DFT results

diyttrium carbide electride (R-3m) | PBEsol | average volume per atom: 22.3 Å³ per atom [experiment: volume = 22.71 Å³/atom (diffraction)]
orthorhombic AgCuRu2 (Pmmm) | PBEsol | average volume per atom: 13.9 Å³ per atom
monoclinic indium selenoiodide (InSeI) (C2/m) | vdW-DF3-opt1 (remark: doubtful: it relaxed to a cell whose proportions differ from the given one's by over 8%) | average volume per atom: 33.4 Å³ per atom [experiment: InSeI (I41/a): volume = 36.45 Å³/atom (diffraction)]
trigonal ordered Rb3TeSe0.5S0.5 (P3) | r2SCAN | average volume per atom: 41.7 Å³ per atom